DFT results

crystal; space group; case; theory; remark; computed band-gap energy [eV]; experiment
Ga2TeSe; No. 160; nanosheet, 1 ML; HSE06@PBE; -; 1.89; GaTe0.5Se0.5 (alloy, monoclinic, C2/m): band gap = 1.8 eV (nanostructure, photoluminescence)
SnSiGe2; No. 122; (110) face, d_slab = 4.2 Å, hydrogen termination; HSE06@PBE; -; 2.56; -
ScSbSe2Te; No. 160; nanosheet, number of layers: 2; PBE+D3(BJ); -; 0.00; -
ilmenite-type magnesium metastannate; No. 148; (11-20) face, 10.6 Å thick; PBEsol; -; 1.39; MgSnO3 (phase not stated): optical gap = 3.38 eV (film, direct allowed, spray-deposited from 1:1 Mg:Sn solution, annealed at 500 C, Tauc plot)
MgCd2SeTe2; Cm; -; HSE06@PBE; -; 1.77; -
silicon-I; -; -; HSE06; -; 1.17; band gap = 1.11 eV (298 K)
InGa2P3; No. 44; (010) face, 11.8 Å thick; PBEsol; doubtful: the k-points may have missed a band edge, or a crossing of bands; 0.84; -
Ge2Si3; C2/m; -; LDA; -; 0.45; -
PbSnSeTe; R3m; (11-20) surface, 8.7 Å film; revPBE; -; 0.80; -
Pb2SSe; No. 166; -; HSE06@PBE; -; 0.57; PbS0.5Se0.5 (alloy, Fm-3m): band gap = 0.33 eV (300 K)
WZ aluminum arsenide; -; (10-10) face, 13.9 Å thick; HSE06@PBE; -; 2.14; bulk AlAs (F-43m): band gap = 2.17 eV (300 K)
V2NbB3; P-3m1; -; r2SCAN; -; 0.00; -
MoSnSi; No. 153; (0001) face, 4.7 Å thick; vdW-DF-cx; -; 0.00; -
4H-cadmium iodide; No. 186; nanosheet, 1 ML; r2SCAN+D3(BJ); -; 2.90; CdI2 (P63mc): band gap = 3.2 eV (an indirect gap, at an unstated temperature, by optical absorption, on a single crystal)
NiTeSe; P3m1; (11-20) surface, 3.7 Å film; LDA; -; 0.00; -
α-cristobalite silica; No. 92; (001) face, 5.3 Å thick; PBEsol; -; 3.30; bulk SiO2 (quartz, P3121): band gap = 9.0 eV (approximate)
K2HgO2; I4/mmm; (110) surface, 8.3 Å film; HSE06@PBE; -; 3.80; -
Ga2AlAs2Sb; No. 156; (11-20) face, 8.2 Å thick; PBEsol; -; 0.78; -
rock-salt zinc oxide; No. 225; -; rSCAN; -; 1.36; ZnO (hexagonal, P63mc): band gap = 3.3 eV
zinc-blende CdTe; F-43m; (110) surface, 11.7 Å film; HSE06@PBE; -; 1.90; bulk CdTe (F-43m): band gap = 1.5 eV (bulk)
1T-titanium diselenide; No. 164; nanosheet, number of layers: 2; r2SCAN+D3(BJ); -; 0.00; TiSe2 (normal phase, 2 trilayers, P-3m1): band gap = 0.05 eV (few layers, film, 2 layers, 300 K, ARPES lineshape fitting)
SnSi2Ge3; No. 119; (100) face, d_slab = 6.1 Å, hydrogen termination; HSE06@PBE; -; 1.67; -
Mo2Te3S; Cm; sheet, 2 layers; HSE06@PBE; -; 1.17; -
B3 magnesium telluride; -; -; HSE06; -; 3.11; band gap = 3.6 eV